Simulation summary

Crystal; Space group; System; Method; Remark; Result; experiment
CsI (caesium iodide); Pm3̄m, No. 221; on the lattice of CsBr; LAK; without LO-TO splitting; highest optical phonon frequency at Γ 97 cm-1; unstrained CsI (Pm-3m): highest zone-centre phonon = 63.7 cm⁻¹ (give or take 1.7)
Cs₂MnCoI₆; P3̄m1, No. 164; -; PET-OMat-S (machine-learned potential); -; "stiffness matrix element C44 1.00 GPa; ν (Hill average) 0.348"; -
ordered Sn₀.₁₂₅Ge₀.₂₅Si₀.₆₂₅; P3m1, No. 156; -; r²SCAN; -; density of states N(E) averaged over approximately EF ± 0.2 eV 0.096 states/eV per atom; -
GaAl₂Sb₂As; P3m1, No. 156; -; GGA-PBE; -; V/N 28.1 A^3/atom; -
Ga2AlAs3; I-4m2; -; r²SCAN; -; "speed of sound (longitudinal, polycrystalline) 5.348 km/s; transverse wave speed cT in a polycrystalline solid 3.135 km/s; Debye characteristic temperature from elastic data 365.0 K"; -
HgSO4; F-43m; -; PBE+D3(BJ); -; theoretical Eg^dir 1.774 eV; -
Ta₃S₂; Aem2, No. 39; +1.5% biaxial strain in the (100) plane; GGA-PBE; -; V/N 18.9 A^3/atom; unstrained Ta3S2 (Aem2): volume = 18.05 Å³/atom (diffraction)
NbVN₂; Pmm2, No. 25; -0.8% biaxial strain in the (001) plane; SevenNet-l3i5 (machine-learned potential); -; V/N 9.9 A^3/atom; -